How well do first-principles methods describe β-NbO(PO4) (P21/c)?

### Volume
| source | value | notes |
|---|---|---|
| r²SCAN | 14.28 Å³/atom | calculated |
| HSE06 | 14.45 Å³/atom | calculated |
| expt. | 14.10 Å³/atom | diffraction |